DFT results

We ran DFT (PBEsol) on Pb2SSe (#166) and found that its unit-cell edge length a is 4.245 Å, its cell length c is 20.79 Å, its mass density is 8.069 g cm⁻³ and its mean nearest-neighbour (NN) spacing is 2.982 Å.

When As2Si3O9 (#176) is calculated with PBE+D3(BJ), the volume is 13.5 Å3/atom.

When ZrSe2 (#29) (under 7.5 GPa pressure) is calculated with DFT (PBEsol), the theoretical direct gap E_g,dir is 0.587 eV. In experiments on ZrSe2 (P-3m1) at ambient pressure, the smallest direct gap is 1.61 eV.

When Fe3Co3Mg2C2 (P4mm) (+1% uniaxial strain along [110]) is calculated with DFT-LDA, the net magnetization is 0.49 μB/atom.

We ran PW91 on rhombohedral Sb (under biaxial strain of +2.25% in the (0001) plane) (remark: doubtful) and found that its electronic density of states near the Fermi level (within about 0.2 eV) is 0.087 states/eV per atom.

We ran DFT (PBE) on Cs2NaFeF6 (#225) (remark: doubtful: it includes the strain energy of another functional's geometry) and found that its E_f is -2.81 eV/atom.

When InGa2N3 (#119) is calculated with HSE06@PBE, the theoretical band gap is 1.76 eV.

We ran GFN1-xTB (tight binding) on TiMoS2Se2 (#156) (under biaxial strain of +3% in the (0001) plane) (remark: doubtful: it relaxed to a cell whose proportions differ from the given one's by over 8%) and found that its strain energy per atom is 15.69 meV per atom and its mean in-plane stress (negative in compression) is 4.151 GPa.